Calculated properties

Crystal	Space group	Case	Functional	Work function φ [eV]	observed
ZrHf4STe9	-	neutral Te vacancy (V_Te) (site 4 of 9) in a sheet, periodic cell with 30 atoms	rev-vdW-DF2	4.71	-
Pd3MgP(010) surface	P21/m, monoclinic	thickness t = 7.8 Å	vdW-DF-C09	4.44	-
Sn4Ni(100) surface	P4/nbm, tetragonal	thickness t = 12.5 Å	r2SCAN	4.19	-
Ru2SrO6(10-11) surface	P-31m, trigonal	thickness t = 10.2 Å	LDA	5.16	-
Sc2SbS	Pnma	(001) surface, 6.5 Å film	vdW-DF-cx	1.52	-
BiCuCa(110) surface	F-43m, cubic	thickness t = 11.6 Å	PBEsol+D3(BJ)	3.41	-
Co (cobalt metal)	P6/mmm, hexagonal	(0001) face, thickness t = 6.4 Å	LDA	5.21	Co (hcp, P63/mmc): work function = 5.1 eV ((0001) face, 300 K, photoemission)
Cu4Ag5(010) surface	Fmm2, orthorhombic	thickness t = 11.8 Å	HSE06	4.16	-